Calculations on AtCl3Si (space group Pmn21, No. 31) with r2SCAN+D3(BJ) yield an enthalpy of formation of -1.21 eV atom⁻¹.

Calculations on Al4Cu2Fe (space group R3m, No. 160) (R3m order with 50% unlike pairs) with r2SCAN yield an average volume per atom of 13.6 Å^3/atom.

Calculations on As2CdLaLi (space group P3m1, No. 156) (-0.75% biaxial strain in the (0001) plane) with PBEsol yield an average volume per atom of 23.0 Å^3/atom.

Calculations on GeLi2Te3 (space group Imm2, No. 44) with PBEsol yield an average volume per atom of 29.5 Å^3/atom.

Measurements on Na3N (Pm-3m) find a volume of 26.37 Å³/atom (293 K, diffraction). Calculations on Na3N (space group Pm-3m) with TM yield an average volume per atom of 25.4 Å^3/atom.

Calculations on LaNiSb (space group P63/mmc, No. 194) with PET-OMat-S (machine-learned potential) yield an average volume per atom of 23.8 Å^3/atom.

Calculations on Cd2Pb3S8Sn3 (space group Pmm2, No. 25) (+1% uniaxial strain along [100]) with r2SCAN0 yield a calculated electronic band gap of 0.88 eV.

With HSE06, we obtain for Au2CNPb4Rh2 (space group I4/mmm, No. 139) a lowest Γ-point phonon frequency excluding acoustic modes (imaginary reported as negative) of -78.02 cm⁻¹.